DFT results

| Compound | Space group | Case | Theory | Remark | Result | experiment |
|---|---|---|---|---|---|---|
| disilicon dinitride oxide (Si$_{2}$N$_{2}$O) | No. 36 | - | GGA-PBEsol | doubtful: it includes the strain energy of another functional's geometry | formation energy per atom -1.67 eV atom⁻¹ | formation enthalpy -888 kJ/mol (powder, 298.15 K, Knudsen-cell mass spectrometry) |
| Ba$_{2}$RuNbO$_{6}$ | No. 123 | biaxially strained by +1.5% in the (110) plane | DFT-LDA | - | calculated band gap 0.00 eV | - |
| zinc metastannate (ZnSnO$_{3}$) | No. 8 | - | SevenNet-l3i5 (machine-learned potential) | - | modulus of rigidity (Hill average) 26.66 GPa; Hill-averaged Young's modulus 72.94 GPa; polycrystalline Poisson's ratio ν (Hill average) 0.368; polycrystalline longitudinal sound velocity 4.679 km s⁻¹; isotropic aggregate V$_{S}$ 2.138 km s⁻¹; Debye temperature from elastic constants 303.4 K | - |
| zinc-blende BP | F-43m | - | r²SCAN+D3(BJ)-ATM | without LO-TO splitting | highest-frequency Γ mode without LO–TO splitting 826 1/cm | highest zone-centre phonon 794 cm⁻¹ (zinc blende, 300 K, Raman scattering) |